Calculated properties

A sheet of Ti2S3Se was studied in DFT-LDA, where its theoretical band gap equals 0.00 eV.

FeCo3 (P4/mmm) (+2% biaxial strain in the (100) plane) was studied in AM05, where its theoretical band gap equals 0.00 eV.

An atomically thin sheet of O₃I was studied in vdW-DF-C09, where its theoretical band gap equals 1.27 eV.

Zr₃GeO₈ (I4̄2m) ((001) biaxial strain, ε = +2.4%) was studied in HSE06@PBE, where its theoretical band gap equals 5.81 eV.

Within r2SCAN+rVV10, Sn₄Se₃Te (Pm) is found to have a theoretical band gap of 0.69 eV.

HfWO₄ (I4̄m2) was studied in HSEsol, where its theoretical band gap equals 0.00 eV.

Within HSE06 hybrid DFT, ScPb₂TaO₆ (Pmm2) ((001) biaxial strain, ε = +1%) is found to have a theoretical band gap of 3.49 eV.

Within DFT (PBEsol), Cr₃GaB₄ (Pmmm) ((001) biaxial strain, ε = +1.2%) is found to have a theoretical band gap of 0.00 eV.

In the lab, unstrained TiSe2 (P-3m1) shows a band gap of 0.07 eV. 1T-TiSe2 (P-3m1) (-1.2% biaxial strain in the (0001) plane) was studied in LDA+SOC, where its theoretical band gap equals 0.00 eV.

Zr₃Ta₃Mo₂Si₄ (Amm2) was studied in DFT (PBE), where its theoretical band gap equals 0.00 eV.

Within DFT (PBEsol), SbScS2Te (Imm2) is found to have a theoretical band gap of 0.54 eV.

Within DFT-LDA, PbTiN₂ (P4/nmm) (remark: doubtful: the gap is so narrow that the bands may be crossed or inverted) is found to have a theoretical band gap of 0.06 eV.

W₂Mo₂SSe₇ (P3m1) ((0001) biaxial strain, ε = -1.6%) was studied in optB88-vdW, where its theoretical band gap equals 0.58 eV.

Within HSEsol, CdZnS2 (P-4m2) (at 4.5 GPa) is found to have a theoretical band gap of 2.64 eV.

Within r2SCAN meta-GGA, WMoSeTe₃ (P3̄m1) is found to have a theoretical band gap of 0.49 eV.

Within WC, Sc₂CaSnO₆ (R3) is found to have a theoretical band gap of 3.35 eV.

CoNi₃B₂ (Fmm2) (+1.5% uniaxial strain parallel to [001]) was studied in DFT (PBE), where its theoretical band gap equals 0.00 eV.

Within DFT-LDA, Ru6CN2 (P312) (on the lattice of Ta6CN2) is found to have a theoretical band gap of 0.00 eV.

In the lab, Ti (Im-3m) shows a band gap of 0 eV (β (bcc), metallic, no gap). Within LAK, Ti (Im3̄m) is found to have a theoretical band gap of 0.00 eV.

Within WC, MoRu₄ (P6̄m2) ((0001) biaxial strain, ε = -2%) is found to have a theoretical band gap of 0.00 eV.

Measurements on Cd0.25Zn0.75S (alloy, P63mc) find a band gap of 3.2 eV (film, optical absorption). Within PBE0@PBE, CdZn3S4 (P3m1) is found to have a theoretical band gap of 3.36 eV.

SrAl₂TiO₆ (R32) (pressure: 6 GPa) was studied in PBE0, where its theoretical band gap equals 3.86 eV.

La2MoN2O2 (P-6m2) (at 2.5 GPa) was studied in DFT (PBEsol), where its theoretical band gap equals 0.00 eV.

NbWCN (Pmm2) (+6.75% [010]/[001] shear strain) was studied in DFT (PBE), where its theoretical band gap equals 0.00 eV.